Simulation summary

We ran BLYP on C16 NiZr₂ [No. 140] and found that its spin moment of Ni is 0.00 μB.

When hexagonal NbSi₂ is calculated with r2SCAN+D3, the magnetic moment is 0.00 μB/atom.

We ran MS2 on tetragonal InTlSe₂ and found that its elastic constant C33 is 77.1 GPa, its elastic constant C44 is 13.2 GPa and its elastic constant C66 is 11.7 GPa. Experiment gives it a C33 of 83.54 GPa (single crystal, ultrasonic pulse-echo overlap), a C44 of 11.88 GPa (single crystal, ultrasonic pulse-echo overlap) and a C66 of 11.24 GPa (single crystal, ultrasonic pulse-echo overlap).

We ran HSEsol on O'3-NaNiO2 [C2/m] and found that its lattice constant a is 5.268 Å, its lattice constant b is 2.783 Å, its lattice constant c is 5.530 Å and its cell angle β is 110.72 degrees. When it is measured, a = 5.319, b = 2.845, c = 5.583 Å (Rietveld refinement of powder X-ray and neutron diffraction, on the paper's own axes).